Computed values

| crystal | space group | method | mean atomic volume [A^3/atom] | experiment |
|---|---|---|---|---|
| Cu2CdSiSe2S2 | C2, no. 5 | r²SCAN | 20.7 | - |
| K2ZrO3 | Pnma | r²SCAN | 17.8 | volume 18.20 Å³/atom (diffraction) |